Simulation summary

When PaSc (P-6m2, No. 187) is calculated with r²SCAN+rVV10, from the optical spectrum, the plasma frequency of the Drude term is 4.90 eV.
When Mn2Fe3Ge (I41/amd, No. 141) is calculated with r²SCAN, from the optical spectrum, the plasma frequency of the Drude term is 4.51 eV.
We ran r²SCAN+rVV10, from the optical spectrum on NaCd4O5 (Immm, No. 71) and found that its plasma frequency of the Drude term is 2.24 eV.
When Pt3Bi4Te2 (P31m, No. 157) is calculated with r²SCAN, from the optical spectrum, the plasma frequency of the Drude term is 4.86 eV.
We ran r²SCAN, from the optical spectrum on RuO2 (P42/mnm, No. 136) and found that its plasma frequency of the Drude term is 3.47 eV. As measured, it has a plasma energy of 5.22 eV (Drude term of Drude-Lorentz fit, bulk).
When Hf3TaRu4 (P4/mmm, No. 123) is calculated with r²SCAN, from the optical spectrum, the plasma frequency of the Drude term is 4.06 eV.
When orthorhombic PtSi (Pnma, No. 62) is calculated with r²SCAN, from the optical spectrum, the plasma frequency of the Drude term is 4.87 eV. As measured, PtSi (Pnma) has a plasma energy of 3.69 eV (film, IR ellipsometry).
We ran r²SCAN, from the optical spectrum on spinel CuCo2S4 (wavelength: 248, thickness: 10) and found that its plasma frequency of the Drude term is 2.53 eV.